## tetragonal barium copper tin oxide BaCuSnO₄ (I4mm), under an applied pressure of 8 GPa
r2SCAN+rVV10 results
calculated electronic band gap: 0.00 eV

## rutile GeO2 (P42/mnm)
DFT-PBEsol results
calculated electronic band gap: 1.12 eV
observed: optical gap 5.35 eV (rutile, direct-allowed transition)

## rhombohedral cadmium chloride CdCl₂ (R-3m)
GW (G0W0@PBE) results
calculated electronic band gap: 5.33 eV
observed: band gap 6.4 eV (single crystal, near-normal-incidence reflectance)

## tetragonal CO₂ (P4₂/mnm)
HSE03 results
calculated electronic band gap: 1.53 eV

## monoclinic Ge₄C (C2/m)
AM05 results
calculated electronic band gap: 0.00 eV

## tetragonal sodium bismuth tin oxide NaBiSn₂O₆ (P4mm), under an applied pressure of 3 GPa
PBE0@PBE results
calculated electronic band gap: 4.04 eV

## monoclinic scandium aluminum nitride Sc₅AlN₆ (C2/m), +0.5% [100] uniaxial strain
DFT-PBEsol results
remark: doubtful: the gap is so narrow that the bands may be crossed or inverted
calculated electronic band gap: 0.09 eV

## CsCl-type LiAu (Pm-3m), +2% biaxial strain in the (111) plane
DFT-PBE results
calculated electronic band gap: 0.00 eV